Simulation summary

Within r2SCAN+rVV10, Fe8SnSe18 (space group P21) is found to have an average volume per atom of 17.4 Å³/atom. cesium potassium gold bromide (Cs6K2Au5Br3) (space group No. 123) was studied in r2SCAN+rVV10, where its average volume per atom equals 35.5 Å³/atom. Within DFT (r2SCAN), Sc6B8NF (space group P21/m) is found to have an average volume per atom of 10.5 Å³/atom. Within DFT (r2SCAN), the Ba-Pd-Sn compound Ba2PdSn (space group No. 59) is found to have an average volume per atom of 35.9 Å³/atom. Co8(IO3F)(SO4)7 (space group Cm) was studied in r2SCAN+U, where its average volume per atom equals 11.4 Å³/atom. Sr3Ag9S8 (space group P-3m1) was studied in DFT (r2SCAN), where its average volume per atom equals 21.7 Å³/atom. Within DFT (r2SCAN), barium magnesium germanide (Ba2Mg4Ge3) (space group No. 189) is found to have an average volume per atom of 25.9 Å³/atom. copper vanadium oxide (CuVO3) (space group No. 161) was studied in r2SCANh, where its average volume per atom equals 9.9 Å³/atom. Within r2SCAN0, PtSi15O32 (space group No. 5) is found to have an average volume per atom of 7.7 Å³/atom. Within DFT (r2SCAN), potassium beryllium phosphide (KBeP) (space group No. 194) is found to have an average volume per atom of 20.8 Å³/atom. Within r2SCAN+rVV10, Y12O11(O2)7 (space group No. 1) is found to have an average volume per atom of 12.7 Å³/atom. Within DFT-PBEsol, scandium zirconium carbide (ScZr2C3) (space group No. 12) is found to have an average volume per atom of 12.6 Å³/atom. Within hybrid DFT (HSE06), CuMn14S14At (space group No. 82) is found to have an average volume per atom of 22.6 Å³/atom. Within hybrid DFT (HSE06), silver scandium hafnium selenide (AgScHfSe4) (space group No. 74) is found to have an average volume per atom of 25.3 Å³/atom. La2TeS2 (space group No. 122) was studied in r2SCAN+rVV10, where its average volume per atom equals 27.9 Å³/atom. Within r2SCAN+rVV10, monoclinic dicopper tin trisulfide is found to have an average volume per atom of 19.7 Å³/atom. In experiments on it, the volume is 20.06 Å³/atom (293 K, diffraction). potassium lead scandium oxide (KPb5ScO12) (space group No. 12) was studied in r2SCAN+rVV10, where its average volume per atom equals 15.7 Å³/atom. Within DFT (r2SCAN), HfCoAs (space group Pnma) is found to have an average volume per atom of 14.6 Å³/atom. Within r2SCAN+rVV10, tungsten molybdenum sulfide (WMoS4) (space group No. 187) is found to have an average volume per atom of 18.1 Å³/atom. Within DFT (r2SCAN), the Zr-Ni-Pd compound Zr3Ni5Pd4 (space group No. 38) is found to have an average volume per atom of 14.3 Å³/atom. hafnium molybdenum oxide (HfMo2O6) (space group No. 14) was studied in DFT (r2SCAN), where its average volume per atom equals 11.5 Å³/atom. Within DFT (r2SCAN), Sr3Pr4O9 (space group P-3m1) is found to have an average volume per atom of 16.6 Å³/atom. Ca6C9H9Br10Cl2 (space group No. 147) was studied in DFT (r2SCAN), where its average volume per atom equals 20.9 Å³/atom. Cs2Ni2C6O15 (space group No. 167) was studied in r2SCAN+U, where its average volume per atom equals 14.4 Å³/atom.